{"formula": "trigonal SrAlSiH(112̄0) surface", "sg": "P3m1, No. 156", "case": "16.8 Å film", "xc": "r2SCAN+D3(BJ)", "calculated band-gap energy [eV]": 0.82, "experiment": "bulk SrAlSiH (P3m1): band gap 0.63 eV (powder, optical absorption)"}
{"formula": "TmCrO4", "sg": "I41/amd", "xc": "r²SCAN", "largest local magnetic moment (spin contribution) [μ_B]": 1.928}
{"formula": "monoclinic lutetium orthosilicate (Lu₂SiO₅)", "sg": "P2₁/c, No. 14", "case": "Zn substituting for Si, 1 in 4", "xc": "r²SCAN", "cell parameter a [Å]": 9.113, "b [Å]": 6.704, "lattice constant c [Å]": 6.595, "average distance from the impurity site to the 4 nearest atoms [Å]": 1.886, "volume change per atom [%]": 2.025}
{"formula": "Nb8Pd", "sg": "Fmmm", "xc": "GGA-PBEsol", "Debye temperature derived from elastic moduli [K]": 333.4}
{"formula": "rhombohedral Zr₃NbS₈", "sg": "R3̄m, No. 166", "xc": "HSE", "density of states within about 0.4 eV of the Fermi energy [states/eV per atom]": 0.308}
{"formula": "tetragonal PtAg₃Zn₄(110) surface", "sg": "P4/mmm, No. 123", "case": "8.2 Å film", "xc": "HSE", "calculated band-gap energy [eV]": 0.00}
{"formula": "laitakarite (Bi4Se3)", "sg": "R-3m", "case": "V substituting for Bi (3-fold site), 1 in 16", "xc": "mBEEF", "remark": "doubtful: it includes the strain energy of another functional's geometry", "substitution energy E_sub [eV]": 1.39}
{"formula": "monoclinic Ag₅Cu(010) surface", "sg": "Cm, No. 8", "case": "7.1 Å film", "xc": "PET-MAD-S 1.6 (machine-learned potential)", "surface energy γ [J/m^2]": 1.13}
{"formula": "monoclinic KI₂", "sg": "C2/m, No. 12", "xc": "GGA-PBEsol", "cell volume per atom [Å³/atom]": 50.4}
{"formula": "ZnO", "sg": "I4/m", "case": "(100) surface, 8.2 Å film", "xc": "HSE", "CBM depth below vacuum [eV]": 3.50, "experiment": "ZnO (P63mc): electron affinity 4.35 eV (approximate)"}
{"formula": "monoclinic silicon monotelluride (SiTe)", "sg": "C2, No. 5", "case": "two-dimensional (2D) nanosheet, 3 layers", "xc": "r2SCAN+D3(BJ)", "cleaving energy [J/m^2]": 0.26}
{"formula": "monoclinic indium orthoniobate", "case": "Mn substituting for In, 1 in 4", "xc": "GGA-PBEsol", "total magnetic moment per cell [μ_B]": 4, "largest local magnetic moment (spin contribution) [μ_B]": 3.308}
{"formula": "YSc3Rh4Te4", "sg": "P-43m", "xc": "HSEsol", "remark": "doubtful: it includes the strain energy of another functional's geometry", "enthalpy of mixing ΔH_mix from the F4̄3m end members ScRhTe and YRhTe [meV/atom]": 9.68}
{"formula": "L12 VRh₃", "case": "La substituting for vanadium, 1 in 8", "xc": "GGA-PBEsol", "substitution energy E_sub [eV]": 0.88}
{"formula": "tetragonal platinous sulfide (PtS)", "sg": "P4₂/m, No. 84", "case": "Ta substituting for Pt (site 1 of 3), 1 in 16", "xc": "r2SCAN+SOC", "calculated maximum gap around the Fermi energy [eV]": 0.313, "calculated HOMO-LUMO energy gap ΔEHL [eV]": 0.000, "experiment": "undoped PtS (P42/mmc): optical gap 0.8 eV (298 K)"}
{"formula": "Zn2SnSe4", "sg": "I-42m", "case": "neutral Sn vacancy, 35-atom cell, from the pure elements", "xc": "MACE-MPA-0 (machine-learned potential)", "defect formation energy [eV]": 2.22}
{"formula": "SrBi2O6", "sg": "P-31m", "xc": "GGA-PBEsol", "onset of the high-absorption region (α ≥ 10/μm) [eV]": 2.537, "spectral reflectance at 589 nm [%]": 18.93, "index of refraction at 589 nm": 2.527, "absorption index k at 589 nm": 0.168, "index of refraction at 193 nm": 2.390, "absorption index k at 193 nm": 0.748}
{"formula": "Hf₂AlC MAX phase(112̄0) surface", "case": "8.1 Å film", "xc": "HSE", "calculated band-gap energy [eV]": 0.00}
{"formula": "TiPdNiAu", "case": "(100) film, about 8 Å thick", "xc": "r²SCAN", "remark": "doubtful: the cells may be in different spin or electronic states, so their differences needn't come from the stated change", "work function Φ [eV]": 4.52}
{"formula": "tetragonal ScV₄Al₈", "sg": "I4/mmm, No. 139", "case": "neutral vanadium-site vacancy, 26-atom cell", "xc": "r²SCAN", "average outward displacement of the defect's nearest neighbors [Å]": -0.009, "largest host-atom relaxation distance [Å]": 0.097}
{"formula": "tetragonal La₆AgGa(100) surface", "sg": "I4/mmm, No. 139", "case": "5.3 Å film", "xc": "GGA-PBEsol", "work function Φ [eV]": 3.07}
{"formula": "orthorhombic HfSiC₂", "sg": "Pmc2₁, No. 26", "case": "neutral Si-site vacancy, 32-atom cell, from the pure elements", "xc": "r²SCAN", "defect formation energy [eV]": 4.92}
{"formula": "monoclinic W₆S₈Te₃Se", "sg": "Cm, No. 8", "xc": "rev-vdW-DF2", "average distance between Se and its 3 nearest neighbours [Å]": 2.526, "average distance between Te and its 3 nearest neighbours [Å]": 2.707}
{"formula": "NiGe", "sg": "P6/mmm", "case": "(10-10) surface, 10.0 Å film", "xc": "r²SCAN", "density of states within about 0.2 eV of the Fermi energy [states/eV per atom]": 0.619}